{"compound": "Al2HfMgO6", "space_group": "No. 123", "method": "MS2", "remark": "doubtful: it includes the strain energy of another functional's geometry", "formation energy [eV/atom]": -2.69}
{"compound": "Al8Te2Se3S3", "space_group": "Cm", "method": "PET-OMat-S+D3(BJ) (machine-learned potential)", "formation energy [eV/atom]": -0.62}
{"compound": "CoBr2", "system": "sheet, -1.5% biaxial strain in its plane", "method": "MS2", "net magnetic moment [μB/atom]": 1.00}
{"compound": "Ge2InSbSe5", "space_group": "R3m", "method": "r2SCAN+rVV10", "volume [Å³/atom]": 25.1}
{"compound": "Al3GaN4", "space_group": "No. 215", "method": "DFT-PBE", "calculated smallest direct gap [eV]": 3.318, "lab value": "Al0.75Ga0.25N (alloy, wurtzite, P63mc): band gap = 5.25 eV (film, 300 K, deep-UV photoluminescence)"}
{"compound": "AgCl6Li5", "space_group": "No. 12", "method": "DFT (LDA)", "lattice constant a [Å]": 18.63, "lattice constant b [Å]": 3.562, "lattice constant c [Å]": 6.204, "density [g/cm³]": 3.037, "mean distance to the nearest neighbour [Å]": 2.499, "β of the conventional cell [°]": 109.3}
{"compound": "alpha-PbO2-type O2Sn", "space_group": "No. 60", "method": "PET-OMat-S (machine-learned potential)", "volume [Å³/atom]": 12.4, "lab value": "O2Sn (P42/mnm): volume = 11.91 Å³/atom (diffraction)"}
{"compound": "zinc-blende SiSn", "method": "r2SCAN+rVV10", "formation energy [eV/atom]": 0.16}